{"formula": "CdO(0001) surface", "sg": "P63/mmc", "case": "7.1 Å thick layer", "xc": "HSE06", "E_vac − E_CBM [eV]": 4.23}
{"formula": "TaZn3", "sg": "P4/mmm", "case": "point defect Cu(Zn) (next to 4 Ta and 8 Zn), 1 of 24 replaced", "xc": "PBEsol", "density of states N(E) averaged over approximately EF ± 0.4 eV [states/eV per atom]": 0.254}
{"formula": "Sc8RuCu2", "sg": "C2/m", "xc": "PBEsol", "volume per atom [A^3/atom]": 19.6}
{"formula": "Fe4Pt5Ni", "sg": "P4/mmm", "case": "point defect Zn(Fe) (site 2 of 2), 12.5% Zn doping", "xc": "PBEsol", "lattice parameter a [angstrom]": 2.703, "c-axis lattice parameter [angstrom]": 18.31, "average bond length at the dopant site (12 nearest neighbors) [angstrom]": 2.675, "ΔV/V (per-atom volumes) [%]": 0.594}
{"formula": "Pd4AuIn", "sg": "C2/m", "case": "(010) surface, 5.9 Å film", "xc": "r2SCAN+SOC", "work function [eV]": 4.80}
{"formula": "Co2B", "sg": "I4/mcm", "case": "point defect Ge(Co), 1 of 16 replaced", "xc": "HSE06", "remark": "doubtful: the cells may be in different spin or electronic states, so their differences needn't come from the stated change", "substitutional energy [eV]": 0.08}
{"formula": "CuInS2", "sg": "Pna21", "xc": "r2SCAN", "me* [m0]": 0.08, "experiment": "CuInS2 (I-42d): electron mass = 0.16 m_e"}
{"formula": "Mg6SiGe3", "sg": "Amm2", "xc": "PET-OMAD-S (machine-learned potential)", "bulk modulus B0 [GPa]": 54}
{"formula": "Al7P3AsSb3", "sg": "R3m", "xc": "r2SCAN", "calculated widest DOS gap near the Fermi level EF [eV]": 0.505, "calculated electronic gap between occupied and empty levels [eV]": 0.505}
{"formula": "FeCd6", "sg": "Cmcm", "xc": "LAK", "reflectance (589 nm) [%]": 67.47, "index of refraction at 589 nm": 2.896, "absorption index k at 589 nm": 4.520, "index of refraction at 193 nm": 0.355, "absorption index k at 193 nm": 1.663}
{"formula": "KInSbH(11-20) surface", "sg": "R3m", "case": "11.3 Å thick layer", "xc": "HISS", "valence band maximum below the vacuum level [eV]": 4.39}
{"formula": "Hf4GeSi", "sg": "P4/mcc", "xc": "PET-OMat-S (machine-learned potential)", "volume per atom [A^3/atom]": 19.1}